At the DFT-PBEsol level, La1 Zn1 (space group #221) shows an incompressibility of 52 GPa.

According to DFT-PBE, RhPtTi2 (space group P4/mmm) has a DOS within ~0.2 eV of EF of 1.217 states/eV per atom and a Fermi-surface average of vF of 3.335 10⁵ m/s.

At the SCAN level, 3C-carborundum (space group #216) (+2% equibiaxial strain in (110)) shows a theoretical smallest valence-to-conduction band gap at the same k-point of 4.752 eV. In the lab, unstrained SiC (cubic, F-43m) shows a smallest direct gap of 6.0 eV (300 K).

At the DFT-PBEsol level, Cu2 Se2 Tl1 (space group #139) shows a second-order elastic constant C33 of 62.80 GPa, a second-order elastic constant C44 of 19.17 GPa, a VRH Poisson's ratio of 0.313, a polycrystalline longitudinal elastic wave velocity vl of 3.010 km/s, a transverse elastic wave velocity in the polycrystal of 1.572 km/s and a Debye temperature from elastic constants of 192.2 K.

According to DFT-PBEsol, Al1 Ru2 W1 (space group #225) (remark: without LO-TO splitting) has a top zone-centre optical mode of 315 cm⁻¹.

According to DFT-r2SCAN, hcp elemental magnesium (space group #194) ((0001) biaxial strain, ε∥ = +1.5%, ε⊥ = 0) (remark: without LO-TO splitting) has a top zone-centre optical mode of 258 cm⁻¹. As measured, unstrained Mg (hcp, P63/mmc) has a highest zone-centre phonon of 7.23 THz (290 K, Γ3+ mode, from force-constant fit to measured phonon data).

According to DFT-PBEsol, B1 rubidium iodide has a unit cell dimension a of 7.301 Å, a density of 3.625 g/cm3, a mean nearest-neighbor separation of 3.650 Å and a Rb–neighbour distance averaged over the 6 closest atoms of 3.650 Å. As measured, it has a = 7.342 Å (fcc, 298 K) and a density of 3.48 g/cm³.

At the DFT-PBEsol level, Ga2 Y1 (space group #191) shows an in-plane ρ0 × λ (⊥ c) of 13.24 10⁻¹⁶ Ω m² and a ρ0 × λ (∥ c) of 16.73 10⁻¹⁶ Ω m².

According to PBE+D3(BJ), Zn2STe (space group R3m) (+0.75% biaxial strain in the (0001) plane) has an energy relative to the unstrained structure of 0.721 meV/atom and an average of the two in-plane principal stresses (tension taken as positive) of 0.863 GPa.

At the GFN1-xTB (tight binding) level, chalcopyrite Ga0.5Al0.5As shows an average volume per atom of 23 A^3/atom.

According to GLLB-SC, ordered Ga0.75Al0.25P (space group #215) (lattice parameters set to Ga3AlAs4 values) has a CBM effective mass of 0.12 m₀.

According to DFT-r2SCAN, hcp Cd (space group P63/mmc) (+3% shear strain between [0001] and [11-20]) has a DOS within ~0.2 eV of EF of 0.230 states/eV per atom, a Fermi-surface average of vF of 13.75 10⁵ m/s, an unscreened plasma energy averaged over polarisation directions of 7.869 eV, a mean ρ0 × λ over crystal directions of 12.55 10⁻¹⁶ Ω m², an energy relative to the unstrained structure of 0.700 meV/atom and a shearing stress of 0.433 GPa.

According to optB88-vdW, NiAs-type PtSn (space group P63/mmc) has an average volume per atom of 21 A^3/atom. Measurements on it find a volume of 19.78 Å³/atom (diffraction).

At the PBEsol+D3(BJ) level, NaGaTe2 (space group I-42d) (on the lattice of CuGaTe2) shows a mh* (harmonic average over directions) of 0.406 m₀.

According to PBE+D3, ordered CdTe0.75S0.25 (space group #8) (remark: doubtful: it includes the strain energy of another functional's geometry) has a mixing energy relative to CdS and CdTe in the P63mc structure of 30.01 meV/atom.

At the B3LYP level, SnSi5 (space group I-4m2) (-3% biaxial strain in the (001) plane) shows a theoretical smallest valence-to-conduction band gap at the same k-point of 1.707 eV.

At the DFT-PBE level, BN (boron nitride) (space group #194) shows an energy relative to zinc blende of 1767 meV/atom.

According to PET-OMat-S (machine-learned potential), TaSiC2 (space group P-6m2) has a Voigt–Reuss–Hill shear modulus of 42.42 GPa, an isotropic Young's modulus in the Voigt–Reuss–Hill (VRH) scheme of 118.4 GPa, a second-order elastic constant C11 of 281.6 GPa, a second-order elastic constant C12 of 253.3 GPa, a second-order elastic constant C13 of 87.63 GPa and a second-order elastic constant C33 of 309.1 GPa.

At the revPBE level, Ta2VTiC2 (space group P3m1) shows a ΔHf of -0.6 eV atom⁻¹.

According to GFN1-xTB (tight binding), ordered AlAs0.25P0.75 (space group #215) has a Voigt–Reuss–Hill shear modulus of 35.77 GPa, an isotropic Young's modulus in the Voigt–Reuss–Hill (VRH) scheme of 91.62 GPa, a highest Γ-point phonon frequency of the simulation cell of 379.9 cm⁻¹, a mixing energy relative to AlAs and AlP in the F-43m structure of -21.69 meV/atom, a VRH Poisson's ratio of 0.281 and an estimated Vickers hardness (empirical correlation) of 5.401 GPa.

At the SevenNet-l3i5 (machine-learned potential) level, Al6 Cu1 W1 (space group #123) shows an incompressibility of 121 GPa.

According to DFT-PBE, rock-salt rubidium hydride (space group #225) has an incompressibility of 11 GPa. As measured, RbH (Fm-3m) has a bulk modulus of 10 GPa (powder, high-pressure X-ray diffraction).

According to PET-OMAD-S (machine-learned potential), CuAl3 (space group Pm-3m) has a Voigt–Reuss–Hill shear modulus of 33.77 GPa, an isotropic Young's modulus in the Voigt–Reuss–Hill (VRH) scheme of 89.42 GPa, a second-order elastic constant C11 of 138.4 GPa, a second-order elastic constant C12 of 57.70 GPa, a second-order elastic constant C44 of 29.98 GPa and a VRH Poisson's ratio of 0.324.

At the DFT-PBEsol level, B1 Ga1 N1 P1 (space group #156) ((0001) biaxial strain, ε∥ = +3%, ε⊥ = 0) shows a mean nearest-neighbor separation of 1.800 Å, a minimum first-shell coordination distance d_min of P of 2.026 Å and a distance from P to its farthest first-shell neighbor of 2.026 Å.